r2SCAN+U gives the (10-11) surface of K2Ni2Ti2O7 [P-31m] a surface energy per unit area of 0.58 J m⁻². HSE06 gives Ca2S4Si [Fd-3m, #227] a calculated band gap E_g of 1.74 eV. r2SCAN predicts that Al3Fe2Si [Fd-3m, #227] has a cell volume per atom of 12.9 Å³/atom. Experiment gives Si (Fd-3m) a density of 2.33 g/cm³ (bulk) and a cohesive energy of 4.63 eV per atom (0 K). r2SCAN predicts that Si [P-3m1, #164] has a density of 2.33 g/cm3, a ΔE vs. competing phases of 95 meV atom⁻¹, an E_coh per atom of 4.57 eV atom⁻¹ and a density of states at the Fermi energy of 0.12 per eV per atom. HSE06 predicts that Ga24NbB7N32 [P1] (remark: the magnetic order is undecided) has a maximum on-site magnetic moment of 0.73 Bohr magnetons. r2SCAN+rVV10 gives NaTi5O4 [P-3m1] a net magnetization of 0.00 Bohr magnetons per atom. r2SCAN+rVV10 predicts that a Nb2O7Sn2(111) slab [C2/c, #15] has a surface energy per unit area of 0.81 J m⁻². r2SCAN+rVV10 predicts that Cu3La [Pmma, #51] has a density of 7.87 g/cm3, a ΔE vs. competing phases of 14 meV atom⁻¹, an E_coh per atom of 4.29 eV atom⁻¹ and a density of states at the Fermi energy of 0.52 per eV per atom. r2SCAN predicts that 2H-S2V has a net magnetization of 0.00 Bohr magnetons per atom. r2SCAN predicts that Zr3GeO7 [C2/c] has a compression modulus of 65 GPa. As measured, As2CdSi (I-42d) has a band gap of 1.55 eV. HSE06 predicts that chalcopyrite As2CdSi [I-42d, #122] has a calculated band gap E_g of 1.43 eV. BEEF-vdW, on RPBE's structures gives the (0001) surface of Sc3HfHgB7 [P-31m] (slab: large) a ΔE_ads of O* (DFT, BEEF-vdW) of 1.55 eV. r2SCAN+U predicts that Ba4CaLaFe6O16 [P4/mmm] has a density of 5.95 g/cm3, a ΔE vs. competing phases of 13 meV atom⁻¹ and a density of states at the Fermi energy of 0.20 per eV per atom. r2SCAN gives Pd16Si7Y6 [Fm-3m, #225] a compression modulus of 147 GPa. r2SCAN+U predicts that Ti2TcO6 [P42/mnm] has an enthalpy of formation of -2.78 eV atom⁻¹. the RPA on parting layers (on PBEsol's orbitals, with r2SCAN+rVV10's spacing and relaxation) gives CoH2O4Tl [Pc, #7] an exfoliation energy in the random phase approximation of 59.5 meV/Å². r2SCAN predicts that InNiRhSc [F-43m, #216] has an enthalpy of formation of -0.64 eV atom⁻¹. r2SCAN gives Hf16Mg15N32W [Pmm2, #25] a cell volume per atom of 11.1 Å³/atom. r2SCAN gives ordered Cd0.5Zn0.5SnO3 [P-1, #2] a net magnetization of 0.00 Bohr magnetons per atom. r2SCAN+rVV10 gives the (211) surface of CaBr2 [Pa-3] a surface energy per unit area of 0.38 J m⁻². r2SCAN+rVV10 gives As3Er2Sc [Immm, #71] a cell volume per atom of 22.4 Å³/atom. r2SCAN predicts that NaLiAl2Te4 [Pc] has a density of 3.79 g/cm3, a ΔE vs. competing phases of 15 meV atom⁻¹ and an E_coh per atom of 3.20 eV atom⁻¹. r2SCAN+rVV10 predicts that AlCl8Nb [C2/c, #15] has a density of 2.77 g/cm3, a ΔE vs. competing phases of 3 meV atom⁻¹ and an E_coh per atom of 3.79 eV atom⁻¹. r2SCAN gives F4NaTl [P6_3mc, #186] a density of 6.17 g/cm3, a ΔE vs. competing phases of 30 meV atom⁻¹ and an E_coh per atom of 3.46 eV atom⁻¹. Experiment gives AlGaO3 (alloy, R-3c) a band gap of 6.45 eV (film, XPS energy-loss onset). HSE06 gives AlGaO3 [P2_1/m, #11] a calculated minimum vertical gap between the valence and conduction bands of 5.13 eV. r2SCAN gives an AgS(11-20) slab [P6_3/mmc, #194] (slab: large) an E_ads(O) from r2SCAN of 1.42 eV, an adsorption energy of OH calculated with the r²SCAN functional of 0.83 eV and a r2SCAN adsorption energy of O relative to that of OH of 0.59 eV. r2SCAN+D4 predicts that BiLi2S4Sb [Pmn2_1, #31] has a net magnetization of 0.00 Bohr magnetons per atom. r2SCAN predicts that an orthorhombic BFe3(001) slab [Pnma, #62] has a workfunction of 4.41 eV. r2SCAN+rVV10 predicts that a neutral thallium vacancy defect (VTl) in I4KTl [I4mm, #107] (Tl-rich regime) has a formation energy of 2.15 eV. r2SCAN predicts that PbBiVO5 [P-1] has a density of 7.12 g/cm3, a ΔE vs. competing phases of -4 meV atom⁻¹ and an E_coh per atom of 4.94 eV atom⁻¹. r2SCAN gives Ca8Pt [Fm-3m, #225] a compression modulus of 20 GPa. r2SCAN gives AsCu3MoSe3 [Cm, #8] a shear modulus μ of 25 GPa and a tensile modulus of 64 GPa.